formula & symmetry & case & method & remark & result & experiment \\
\hline
ScVB$_{4}$ & No. 47 & neutral boron vacancy (site 1 of 2), supercell size: 24 atoms, reference: pure elements & PBE & - & E$_{f}$ 3.25 eV & - \\
vacancy-ordered double perovskite Rb$_{2}$WCl$_{6}$ & No. 225 & neutral chlorine vacancy, supercell size: 36 atoms, reference: pure elements & SevenNet-0 (machine-learned potential) & - & E$_{f}$ 2.26 eV & - \\
AlVSe4 & P2/m & - & PBE+D3(BJ) & - & a-axis length 5.765 angstrom; b-axis length 3.396 angstrom; lattice parameter c 6.193 angstrom; ρ 5.394 g/cc; average nearest-neighbor distance ⟨d$_{NN}$⟩ 2.485 angstrom; angle between the a and c axes of the conventional cell 90.22 ° & - \\
Janus SnSSe & - & nanosheet, 4-layer-thick film & r²SCAN+rVV10 & doubtful & valence band maximum below the vacuum level 6.67 eV & - \\
B2 NiAl & Pm-3m & (110) surface, 12.3 Å film & r²SCAN & doubtful: it includes the strain energy of another functional's geometry & surface energy per unit area 1.84 J/m^2 & - \\
CdSb & Pbca & (001) surface, 8.5 Å film & LDA & - & E$_{vac}$ − E$_{CBM}$ 4.00 eV & - \\
SnBi & Cmce & (001) surface, 13.0 Å film & PBE+D3 & doubtful: it includes the strain energy of another functional's geometry & surface energy per unit area 0.57 J/m^2 & - \\
ordered Sc$_{0.5}$Al$_{0.5}$N(11$\bar{2}$0) & No. 166 & film thickness 7.6 Å & LDA & - & calculated E$_{g}$ 0.58 eV & - \\
indium monotelluride & No. 160 & nanosheet, 3-layer-thick film & LDA & - & calculated direct band gap 0.642 eV & InTe (P63/mmc): band gap 2.1 eV (film, 1 layer, scanning tunnelling spectroscopy) \\
Pt$_{3}$S$_{2}$Se$_{4}$ & No. 164 & - & GFN1-xTB (tight binding) & - & mean density of states in a window of roughly ±0.4 eV centred on E$_{F}$ 0.316 states/eV per atom & - \\
β-tridymite SiO2 & P63/mmc & - & SevenNet-0 (machine-learned potential) & - & average volume per atom 17.3 Å^3/atom & volume 15.23 Å³/atom (diffraction) \\
Hf$_{4}$CN & No. 65 & vanadium-for-hafnium substitution (next to 1 C and 2 N), dopant: V, 12.5% & r²SCAN & - & mean density of states in a window of roughly ±0.4 eV centred on E$_{F}$ 0.423 states/eV per atom & - \\
zinc-blende CdSe & F-43m & - & PBE & - & max. Γ phonon freq. (computed cell) 170.1 cm^-1 & - \\
HfZrTiN$_{3}$ & No. 156 & sodium-for-zirconium substitution, 1/4 substitution & PBE & - & substitutional energy 2.07 eV & - \\
Pb$_{6}$SiO$_{8}$ & No. 186 & neutral lithium at an interstitial site, 30-atom supercell & PBEsol & - & calculated widest band gap in the vicinity of the Fermi level 2.055 eV; calculated HOMO-LUMO energy gap ΔE$_{HL}$ 0.000 eV & - \\
Na$_{4}$GeO$_{3}$ & No. 9 & - & PBEsol & - & hole conductivity effective mass (directional harmonic mean) 1.766 m_0 & - \\